DFT results

Ga$_4$SnSb$_2$Se (space group I$\bar{4}$2m) was studied in G0W0@r²SCAN, where its calculated E$_g$ (G0W0, target gap for shifting the spectrum) equals 0.49 eV and its calculated G0W0 band gap equals 0.49 eV. ZnInAsSe (space group R3m) was studied in G0W0@r²SCAN, where its calculated E$_g$ (G0W0, target gap for shifting the spectrum) equals 1.16 eV and its calculated G0W0 band gap equals 1.16 eV. Within G0W0@r²SCAN, SbAs$_3$Te$_6$ (space group P2$_1$/m) is found to have a calculated E$_g$ (G0W0, target gap for shifting the spectrum) of 0.65 eV and a calculated G0W0 band gap of 0.65 eV. Within G0W0@r²SCAN, Mg3Te2Se (space group Cc) is found to have a calculated E$_g$ (G0W0, target gap for shifting the spectrum) of 4.05 eV and a calculated G0W0 band gap of 4.05 eV. Within G0W0@r²SCAN, LiSi$_2$N$_3$ (space group Cmc2$_1$) is found to have a calculated E$_g$ (G0W0, target gap for shifting the spectrum) of 7.43 eV and a calculated G0W0 band gap of 7.43 eV. As measured, it has a band gap of 6.4 eV (powder).